{"compound": "AlB3N4", "space_group": "P-43m, No. 215", "method": "DFT-HSE06", "calculated min. direct gap [eV]": 4.945}
{"compound": "cubic boron monoarsenide", "system": "+1.6% biaxial strain in the (111) plane", "method": "DFT-PBE", "calculated min. direct gap [eV]": 3.067, "measured": "unstrained BAs (zinc blende, F-43m): smallest direct gap 4.12 eV (300 K, spectroscopic ellipsometry)"}
{"compound": "tetragonal rutile tin(IV) oxide", "method": "AM05", "me* [m0]": 0.14, "measured": "electron mass 0.3 m_e (density-of-states)"}
{"compound": "niobium monophosphide (NbP)", "space_group": "P-6m2, No. 187", "method": "DFT (LDA)", "volume [Å^3/atom]": 16}